* antifluorite lithium telluride, -0.5% biaxial strain in the (001) plane: DFT-HSE06 cell volume per atom 22.5 Å^3/atom [experiment: unstrained Li2Te (Fm-3m): volume 22.93 Å³/atom (diffraction)]
* Sr$_{2}$CrNbO$_{6}$ [C2/m], at 4 GPa: DFT-HSE06 (remark: not the ground state) cell volume per atom 11.9 Å^3/atom
* A15 Zr$_{3}$Au: DFT-r2SCAN cell volume per atom 20.9 Å^3/atom [experiment: volume 20.64 Å³/atom (diffraction)]
* Ti$_{2}$Ag [I4/mmm], -1% uniaxial strain along [100]: MACE-MPA-0 (machine-learned potential) cell volume per atom 17.1 Å^3/atom
* WMoCuAl$_{9}$ [P312]: DFT-r2SCAN cell volume per atom 14.9 Å^3/atom
* Mg$_{2}$HgCd$_{3}$S$_{3}$Te$_{3}$ [P31m]: r2SCAN+SOC cell volume per atom 29.4 Å^3/atom
* TiNi$_{4}$ [I4/m]: DFT-HSE06 cell volume per atom 11.3 Å^3/atom
* RhPdZnGe [P4mm]: PET-OMat-S (machine-learned potential) cell volume per atom 14.6 Å^3/atom
* LaSc$_{2}$In [P4/mmm]: DFT-PBEsol cell volume per atom 25.0 Å^3/atom
* Ba2SrO3 [Cmcm], at 6 GPa: r2SCAN+D3(BJ)+SOC cell volume per atom 17.9 Å^3/atom
* IrBiP [P2$_{1}$/c]: DFT-r2SCAN cell volume per atom 19.9 Å^3/atom
* HfPd5Zn [P4/mmm]: PET-OMat-S (machine-learned potential) cell volume per atom 16.5 Å^3/atom
* K$_{2}$AuBr$_{3}$Cl [Amm2]: HSEsol cell volume per atom 32.0 Å^3/atom
* BeZn$_{2}$Te$_{3}$ [Cc]: DFT-HSE06 cell volume per atom 26.6 Å^3/atom
* Mn2PtB2 [Cmmm]: DFT-PBEsol (remark: doubtful: it relaxed to a cell whose proportions differ from the given one's by over 8%) cell volume per atom 9.6 Å^3/atom
* Al$_{3}$BN$_{4}$ [P-43m]: r2SCAN+D4 cell volume per atom 9.2 Å^3/atom
* B$_{2}$AsP [Cm]: r2SCAN+D3(BJ) cell volume per atom 12.5 Å^3/atom
* HfSn$_{2}$S$_{6}$ [R-3], at 1 GPa: optB88-vdW cell volume per atom 22.6 Å^3/atom
* chromium disilicide (CrSi$_{2}$) [P6$_{4}$22]: SevenNet-0 (machine-learned potential) cell volume per atom 11.9 Å^3/atom [experiment: volume 12.02 Å³/atom (diffraction)]
* LaZr$_{3}$Al$_{8}$ [P3m1]: AM05 cell volume per atom 18.5 Å^3/atom
* Zr$_{2}$InN [R3m]: DFT-HSE06 cell volume per atom 17.3 Å^3/atom
* Ru$_{2}$AlSi [Fm-3m]: DFT-HSE06 cell volume per atom 12.5 Å^3/atom
* AgAlSiS$_{4}$ [I-4], +1% biaxial strain in the (001) plane: DFT (LDA) cell volume per atom 20.7 Å^3/atom
* CsKSe [R-3m]: DFT-r2SCAN cell volume per atom 44.0 Å^3/atom